Simulation summary

Within EAM (force field), CoNi3Fe4 (No. 160) is found to have an atomic volume of 11.3 Å³ per atom.

Zn4TeSSe2 (No. 8) (uniaxial strain ε = +1.2% along [010]) was studied in DFT (PBEsol), where its atomic volume equals 22.9 Å³ per atom.

NaVF3 (Imma) was studied in CHGNet 0.3.0 (machine-learned potential), where its atomic volume equals 13.3 Å³ per atom.

La3CoAlS7 (P63) (spins ferromagnetic) was studied in DFT (r2SCAN), where its atomic volume equals 22.8 Å³ per atom.

Within DFT-LDA, Sc5Ni (No. 12) (pressurized to 4 GPa) is found to have an atomic volume of 18.6 Å³ per atom.

HfTi2Ta2N5 (R-3m) was studied in DFT (PBEsol), where its atomic volume equals 10.2 Å³ per atom.

Within PET-OMat-S (machine-learned potential), Si7C (No. 6) (pressurized to 5 GPa) is found to have an atomic volume of 16.7 Å³ per atom.

Within DFT (PBEsol), CaAuGa6 (No. 123) (pressurized to 5 GPa) is found to have an atomic volume of 18.3 Å³ per atom.

Within DFT (r2SCAN), Nb2WMo5 (Imm2) is found to have an atomic volume of 16.2 Å³ per atom.

Rb2SiH6 (No. 225) (-2% equibiaxial strain in (111)) was studied in PET-OMAD-S (machine-learned potential), where its atomic volume equals 13.9 Å³ per atom.

Within DFT (PBEsol), La4Ni6Au2SiGe7 (I-42m) (+1% biaxial strain in the (001) plane) is found to have an atomic volume of 17.5 Å³ per atom.

KNaNb2S6 (No. 25) was studied in SCAN (remark: doubtful: it relaxed to a cell whose proportions differ from the given one's by over 8%), where its atomic volume equals 24.5 Å³ per atom.

C2H8FN4O4P (No. 9) was studied in rVV10 (remark: doubtful: the cell isn't fully relaxed), where its atomic volume equals 9.3 Å³ per atom. Experiment gives it a volume of 9.40 Å³/atom (120 K, diffraction).

Cd2Zn4S3Se3 (No. 156) was studied in Stillinger-Weber (force field), where its atomic volume equals 22.9 Å³ per atom.

WTiS2Se2 (No. 156) was studied in GFN1-xTB (tight binding) (remark: doubtful: it relaxed to a cell whose proportions differ from the given one's by over 8%), where its atomic volume equals 17.5 Å³ per atom.

Within r2SCAN+rVV10, C5H10N2Te2 (No. 15) (pressurized to 6 GPa) is found to have an atomic volume of 8.5 Å³ per atom.